Computed values

We ran r2SCAN meta-GGA on FeWO3F2 (Cmcm) and found that its net magnetization is 0.00 μ_B/atom. When RhCo$_4$Ni (P3m1, #156) (+0.75% [1$\bar{1}$00] uniaxial strain) is calculated with BLYP, the net magnetization is 1.29 μ_B/atom. When CoAg (R$\bar{3}$m, #166) is calculated with DFT (PBE), the net magnetization is 0.87 μ_B/atom. We ran RPBE on MnFeNi$_2$ (Pmmm, #47) (-3.6% [001] uniaxial strain) and found that its net magnetization is 1.78 μ_B/atom. When FeIr$_3$Ni$_2$Si$_3$ (P3m1, #156) is calculated with r2SCAN meta-GGA, the net magnetization is 0.36 μ_B/atom. We ran DFT (PBE) on NiFe (P$\bar{6}$m2, #187) (uniaxially strained by -2.4% along [1$\bar{1}$00], zero transverse strain) and found that its net magnetization is 1.57 μ_B/atom. Measurements on unstrained NiFe (alloy, Fm-3m) find a saturation moment per atom of 1.64 μB (magnetic induction). We ran DFT-LDA on antiperovskite Fe$_3$NiN (+1.5% [110] uniaxial strain) and found that its net magnetization is 1.24 μ_B/atom. Measurements on unstrained Fe3NiN (Pm-3m) find a saturation moment per atom of 1.43 μB (powder). When HfVSn2S8 (C2/m) (on the lattice of TiVSn2S8) is calculated with DFT-LDA, the net magnetization is 0.09 μ_B/atom. When MoCrO4 (Cmmm) is calculated with DFT (PBE), the net magnetization is 0.00 μ_B/atom. When TiCo$_6$Ge$_3$Si$_3$ (P3m1, #156) is calculated with DFT (PBE), the net magnetization is 0.02 μ_B/atom. When Fe$_6$PdNi (P4/mmm, #123) (-4.5% (001) biaxial strain) is calculated with DFT (PBEsol), the net magnetization is 2.07 μ_B/atom. We ran DFT (PBEsol) on Co$_3$Sn$_2$ (R$\bar{3}$m, #166) (+4.5% (0001) biaxial strain) and found that its net magnetization is 0.30 μ_B/atom. When Cd$_2$VO$_4$ (P4$_3$22, #95) is calculated with PBE+U, the net magnetization is 0.14 μ_B/atom. When Ni$_3$Fe (R$\bar{3}$m, #166) is calculated with DFT (PBE), the net magnetization is 1.11 μ_B/atom. In experiments on Ni3Fe (Pm-3m), the saturation moment per atom is 1.183 μB (magnetic induction). We ran r2SCAN meta-GGA on Ba$_4$SrV$_5$O$_{14}$ (P$\bar{3}$m1, #164) and found that its net magnetization is 0.21 μ_B/atom. When Sr$_4$VMn$_2$O$_{10}$ (I4/mmm, #139) is calculated with PBE+U, the net magnetization is 0.41 μ_B/atom. When bcc nickel is calculated with r2SCAN meta-GGA, the net magnetization is 0.67 μ_B/atom. Experimentally, Ni (bcc, Im-3m) has a saturation moment per atom of 0.52 μB (film under 3.5 nm thick on GaAs(001)). We ran HSE03 on K$_2$NiO$_2$ (I4/mmm, #139) and found that its net magnetization is 0.40 μ_B/atom. When Pb$_3$SnRu$_2$O$_9$ (P4/mmm, #123) (+2% (100) biaxial strain) is calculated with DFT (PBEsol), the net magnetization is 0.24 μ_B/atom. We ran PBEsol+U on ilmenite-type SnMnO$_3$ (R$\bar{3}$, #148) (at a pressure of 2.5 GPa) and found that its net magnetization is 0.00 μ_B/atom. When HfVO$_4$ (P$\bar{4}$2$_1$m, #113) (ferromagnetic order) is calculated with DFT (PBEsol), the net magnetization is 0.17 μ_B/atom. We ran DFT (PBE) on CoPdNi (P3m1, #156) ((11$\bar{2}$0)-plane biaxial strain: -3%, cell clamped out of plane) and found that its net magnetization is 0.92 μ_B/atom. We ran DFT (PBEsol) on NaFeSn$_2$O$_6$ (C2/c, #15) (+0.8% (001) biaxial strain) (remark: not the ground state) and found that its net magnetization is 0.50 μ_B/atom. When Fe$_9$Cu$_3$C$_5$ (P$\bar{6}$2m, #189) is calculated with DFT (PBE), the net magnetization is 0.72 μ_B/atom. When Eu5Mn2Si6 (R-3m) is calculated with PBE+U, the net magnetization is 2.84 μ_B/atom. We ran WC on stannite Cu2MnSnS4 (I-42m) (+1.5% biaxial strain in the (100) plane) and found that its net magnetization is 0.62 μ_B/atom. In the lab, unstrained Cu2MnSnS4 (I-42m) shows a saturation moment per atom of 0.5875 μB (in a saturating field, 1.4 K, vibrating-sample magnetometry). When K2AgCoF6 (Fm-3m) (+0.5% biaxial strain in the (001) plane) is calculated with DFT (PBE) (remark: doubtful: the cell may not be fully relaxed), the net magnetization is 0.30 μ_B/atom. When B2 NiMn is calculated with DFT-LDA, the net magnetization is 2.05 μ_B/atom. We ran DFT (PBEsol) on Na$_4$Cr$_4$PAs$_3$ (Pmm2, #25) (+0.8% [001] uniaxial strain) and found that its net magnetization is 0.74 μ_B/atom. When an isolated sheet of CoSb$_2$Te$_4$ is calculated with DFT (PBE), the net magnetization is 0.15 μ_B/atom. We ran PBE+U on Cu$_6$CrMn$_2$F$_{18}$ (P$\bar{3}$m1, #164) and found that its net magnetization is 0.30 μ_B/atom. When VNbO$_4$ (Cmmm, #65) (-2% (100) biaxial strain) is calculated with DFT (PBE), the net magnetization is 0.30 μ_B/atom.